Q: What does HISS give for CsCl-type NiMn?
A: The density of states within about 0.2 eV of the Fermi level is 0.127 states/eV per atom, the spin polarisation near the Fermi level is 100 % and the largest spin moment on one atom is 4.143 μB.

Task: estimate the LAK result for BaPdGeSi2 (I4mm).
Answer: density of states within about 0.2 eV of the Fermi level 0.372 states/eV per atom

Q: What does MS-B86bl give for SrGaP (P4/nmm)?
A: The volume is 28.1 Å³ per atom.

Task: estimate the PET-MAD-S 1.6 (machine-learned potential) result for Ru4RhAg (P-6m2).
Answer: elastic constant C44 73.09 GPa, Poisson's ratio (Hill average) 0.290, longitudinal speed of sound in a polycrystal 5.572 km/s, transverse speed of sound in a polycrystal 3.030 km/s and elastic Debye temperature 416.2 K

Q: What does DFT-PBEsol give for Ti3Ir2NiAl3 (P-62m)?
A: The volume is 14.5 Å³ per atom.

Q: What does DFT-r2SCAN give for SbNbO4 (Cmc21) (-0.8% biaxial strain in the (001) plane)?
A: The volume is 13.8 Å³ per atom.
As measured, unstrained SbNbO4 (Pna21) has a volume of 13.47 Å³/atom (diffraction).

Q: What does PET-OMat-S (machine-learned potential) give for Pt5AlGe (P4/mmm)?
A: The elastic constant C44 is 89.05 GPa, the Poisson's ratio (Hill average) is 0.338, the longitudinal speed of sound in a polycrystal is 4.230 km/s, the transverse speed of sound in a polycrystal is 2.091 km/s and the elastic Debye temperature is 277.6 K.

Q: What does DFT-r2SCAN give for ZrPd6Sb (P4/mmm)?
A: The density of states within about 0.2 eV of the Fermi level is 0.458 states/eV per atom.

Q: What does vdW-DF-cx give for Nb2MoRu (P4/mmm)?
A: The density of states within about 0.2 eV of the Fermi level is 0.449 states/eV per atom and the mean Fermi velocity is 5.697 10⁵ m/s.

Task: estimate the r2SCAN-L result for Y6In2GaP3 (C2/m).
Answer: volume 25.5 Å³ per atom

Q: What does DFT-PBEsol give for Y6PdPtAg4 (I4/mmm)?
A: The theoretical band gap is 0.00 eV.

Q: What does AM05 give for L12 TiPd3?
A: The theoretical band gap is 0.00 eV.